Within HSE, MgZnV2O6 (space group Amm2) (spins parallel) is found to have a calculated band gap of 3.95 eV.
Within HSE, Y₃In₃Se₂S₄ (space group P1) is found to have a calculated band gap of 1.24 eV.
Ti3NbMn4 (space group Fmmm) was studied in HSE, where its calculated band gap equals 0.00 eV.
Within HSE, zinc hexafluorotitanate (space group Fm3̄m) (at 12 GPa) is found to have a calculated band gap of 6.55 eV.
Within HSEsol, PtAg₂Au₂ (space group Cm) (fixed PtCd₂Ag₂ cell) is found to have a calculated band gap of 0.00 eV.
lead metastannate (space group I4/mcm) was studied in HSE, where its calculated band gap equals 3.01 eV. In the lab, PbSnO3 (Fd-3m) shows a band gap of 2.8 eV (powder, UV-vis diffuse reflectance).
In₂AsPS₆ (space group Pmmn) was studied in N12-SX, where its calculated band gap equals 2.03 eV.
Within HSE, CdMnTe₂ (space group Cm) (+2% isotropic strain within the (001) plane) is found to have a calculated band gap of 1.87 eV. In the lab, unstrained CdMnTe2 (alloy, F-43m) shows a band gap of 2.2 eV (293 K, optical absorption edge).